Calculated properties

We ran r2SCAN+rVV10 on K2MgH4 in I4/mmm and found that its orientation-averaged dn/dp is 6.48 10⁻³ per GPa, its largest stress-optical coefficient is 8.63 per TPa, its maximum acousto-optic figure of merit M_2 for longitudinal waves is 1.33 10⁻¹⁵ s³/kg and its largest Brillouin scattering figure of merit n⁷p²/ρv is 74.0 10⁻⁹ m² s/kg. When Cu₂ZnGa in Pmmn, no. 59 is calculated with DFT (r2SCAN), the magnetic moment is 0.0 Bohr magnetons per atom. We ran PBEsol against the same structure on LiGe in P4/mmm, no. 123 (compare: structure) and found that its PBEsol total energy minus that of the lower structure in the attempt's report is -1 meV per atom. We ran a fit to the RPA's screening (on r2SCAN's bands) on chalcopyrite LiInTe₂ in I-42d, no. 122 and found that its range-separation parameter is 1.09 Å⁻¹. We ran DFT (r2SCAN) on Zr₆TcBi₂ in P-62m, no. 189 and found that its ρ_calc is 8.65 g/cm³, its energy relative to competing phases is -2 meV per atom, its energy of cohesion is 5.38 eV per atom and its density of states at the Fermi energy is 0.78 per eV per atom. When KZnAs in P-6m2, no. 187 is calculated with hybrid DFT (HSE06), the theoretical E_gap is 1.1 eV. We ran DFT (r2SCAN) on CoAlF₆ in R-3, no. 148 (spin-restricted) and found that its atomic volume is 10 Å³ per atom. We ran DFT (r2SCAN) on Li2MgTiO3 in R3m and found that its largest atom-resolved magnetic moment is 1.08 μ_B, its magnetisation μ_0M is 0.00 T and its lowest energy among non-FM spin configurations, referenced to FM is -129 meV per magnetic atom. When LiSr₄Pd₃H₁₂ in P4/mmm, no. 123 is calculated with DFT (r2SCAN), the formation energy per atom is -0.6 eV per atom. We ran r2SCAN+rVV10 on KBeF₃ in Cmc2₁, no. 36 (remark: without LO-TO splitting) and found that its maximum zone-center phonon frequency (no LO-TO splitting) is 941 cm⁻¹. When LiCN₂H in R3, no. 146 is calculated with DFT (r2SCAN), the formation energy per atom is -0.4 eV per atom. We ran r2SCAN+rVV10 on Sc₂CI₂ in R-3m, no. 166 and found that its conduction-band density of states effective mass is 2.79 m_e, its m*_e along the lightest axis is 0.53 m_e, its heaviest principal electron mass is 14.14 m_e, its splitting between the lowest and next conduction bands at the conduction band minimum is 2.37 eV, its hole density-of-states effective mass is 1.45 m_e and its smallest principal effective mass of holes is 0.47 m_e. When EuSnCl₄ in P4/mmm, no. 123 is calculated with the Hubbard-I limit (on PBEsol, with multiplets scaled to measurement), the valency of the f-element ion within the Hubbard-I approximation is 2. We ran r2SCAN+rVV10 on PdBr₂ in C2/m, no. 12 and found that its magnetic moment is 0.0 Bohr magnetons per atom. We ran RPBE against the same mixture on fluorite-type PtGa₂ in Fm-3m, no. 225 (compare: mixture) and found that its RPBE energy relative to the mixture of competing phases is -28 meV per atom. When HgZrO₃ in R-3c, no. 167 is calculated with DFT (r2SCAN), the ρ_calc is 8.50 g/cm³ and the energy of cohesion is 5.25 eV per atom.